- tetragonal V2Sn [I4/mmm], (100) facet, 4.8 Å thick: r2SCAN mean density of states in a window of roughly ±0.2 eV centred on EF 0.886 states/eV per atom
- SnBr2 [P-3m1], sheet, 2 layers: MS2 ionisation energy 6.46 eV
- MnFe2Ni [P4mm], (110) surface, 6.9 Å film: HSE06 calculated electronic band gap 0.00 eV
- wurtzite BP: DD-r2SCANH calculated largest spacing between adjacent energy levels near the Fermi level 1.776 eV, calculated electronic gap between occupied and empty levels 1.776 eV [experimental value: BP (F-43m): band gap 2.1 eV]
- Co2RuNiCu3 [Fmm2]: r2SCAN mean density of states in a window of roughly ±0.4 eV centred on EF 0.842 states/eV per atom, near-EF spin polarization -37.72 %, highest spin moment of any atom 2.024 μ_B
- La6In2Sb, (10-10) film, about 8 Å thick (on the ordered crystal's own axes), with Zn for the outermost In: HSE06 mean density of states in a window of roughly ±0.2 eV centred on EF 1.131 states/eV per atom
- monoclinic CaAl2SiO6 [Cc], cadmium atom occupying an aluminum lattice site (Cd(Al)) (4-fold site), 1 out of 8: PBEsol+D3(BJ) total magnetization of the cell 1 μ_B, highest spin moment of any atom 0.525 μ_B
- trigonal Rb2TcF6 [P-3m1]: r2SCAN cell length a 5.954 Å, c 4.757 Å [experimental value: a = 5.986, c = 4.798 Å (K2GeF6 type)]
- trigonal Zr3Pt2AuAl3 [P31m], iron atom occupying a platinum lattice site (Fe(Pt)), 1 out of 6: LDA (remark: doubtful: it includes the strain energy of another functional's geometry) substitutional energy 1.56 eV
- tetragonal LaRu2SiAs [I4mm], (100) facet, 8.4 Å thick: r2SCAN+SOC electron work function 4.01 eV
- monoclinic Sc3Pd2Zn7 [C2/m], neutral scandium-on-zinc antisite (Sc(Zn)) (site 2 of 3), supercell of 36 atoms: SOGGA mean density of states in a window of roughly ±0.4 eV centred on EF 0.753 states/eV per atom
- tetragonal PbTiO3 [P4mm], Cu substituting for Ti, 1 in 8: PBEsol substitutional energy 9.80 eV
- monoclinic Cs4RhO4 [C2/m]: r2SCAN (remark: doubtful) electron effective mass 3.11 m₀
- rhombohedral HgGaSbTe [R3m]: PBEsol calculated electronic gap between occupied and empty levels 0.000 eV
- tetragonal Ru4RhPt3 [P4mm], (110) facet, 9.5 Å thick: LDA mean density of states in a window of roughly ±0.2 eV centred on EF 1.308 states/eV per atom
- monoclinic In5AlP6 [C2], neutral indium vacancy defect (v(In)) (site 2 of 3), pure-element reservoirs, 36-atom supercell: LDA (remark: doubtful: it includes the strain energy of another functional's geometry) E_f 4.64 eV
- HgBiAs [P3m1], (11-20) surface, 6.1 Å film: PET-OMat-S (machine-learned potential) surface energy γ 0.24 J m⁻²
- monoclinic K2VBr6 [C2/m], (001) facet, 5.9 Å thick: PBEsol mean density of states in a window of roughly ±0.2 eV centred on EF 0.721 states/eV per atom, near-EF spin polarization 100 %, highest spin moment of any atom 1.053 μ_B
- orthorhombic Rb2AuBi [Cmcm]: r2SCAN cell length a 11.20 Å, b lattice parameter 7.993 Å, c 7.125 Å
- rhombohedral Na2PtI6 [R-3]: rev-vdW-DF2 lowest ω_opt(Γ) (< 0 if imaginary) 34.81 cm-1
- ZnAl2O4 spinel [Fd-3m], Se substituting for Al, 1 in 16: WC total magnetization of the cell 1 μ_B, highest spin moment of any atom 0.282 μ_B
- monoclinic In2Ga3N3As2 [Cm], (010) facet, 7.2 Å thick: vdW-DF2 calculated lowest direct bandgap 0.700 eV
- tetragonal Y4Ge2N [I4/mmm], (001) facet, 15.1 Å thick: optB88-vdW (remark: doubtful: it includes the strain energy of another functional's geometry) surface energy γ 0.95 J m⁻²
- monoclinic RuPtO4 [P21/c], (010) facet, 4.5 Å thick: PBEsol mean density of states in a window of roughly ±0.2 eV centred on EF 0.884 states/eV per atom
- Ni3Si4 [P-1], neutral Si vacancy (6-fold site), 35-atom cell, Ni-rich: SevenNet-l3i5 (machine-learned potential) E_f 0.88 eV
- orthorhombic InS [Pnnm], Ir substituting for In, 1 in 16: HSE06 (remark: doubtful) calculated largest spacing between adjacent energy levels near the Fermi level 0.890 eV, calculated electronic gap between occupied and empty levels 0.890 eV [experimental value: undoped InS (orthorhombic, Pnnm): band gap 2.11 eV (single crystal, 10 K, optical absorption)]
- KMnCl3 [P21/m], (001) surface, 8.0 Å film: HISS (remark: not the ground state) calculated electronic band gap 5.82 eV
- monoclinic MgZn5S3Se3 [Cm], neutral sulfur vacancy defect (v(S)) (next to 4 Zn), pure-element reservoirs, 36-atom supercell: r2SCAN+SOC (remark: doubtful: it includes the strain energy of another functional's geometry) E_f 4.20 eV
- trigonal Hf6NiTe2 [P31m], neutral tellurium self-interstitial (Te(i)), supercell of 27 atoms: r2SCAN maximum host-atom displacement Δr_max 2.501 Å
- hexagonal Mg2Sc3Pt3 [P63/mcm]: PBEsol mean density of states in a window of roughly ±0.4 eV centred on EF 0.701 states/eV per atom
- monoclinic Ga4VO8 [C2/m], cobalt atom occupying a gallium lattice site (Co(Ga)) (4-fold site), 1 out of 8: r2SCAN+rVV10 total magnetization of the cell 4 μ_B, highest spin moment of any atom 2.533 μ_B
- tetragonal Ti2CrCoPt2Al2 [P-4m2], copper atom occupying a platinum lattice site (Cu(Pt)) (site 1 of 2), 1 out of 8: PBEsol substitutional energy 2.11 eV